With r2SCAN50, we obtain for Bi substituting for Ti in MgTi2O5 (space group C2/c) (1 in 12) (remark: doubtful) a calculated widest gap near the Fermi level of 3.925 eV. Measurements on undoped MgTi2O5 (alloy, Cmcm) find a band gap of 3.4 eV.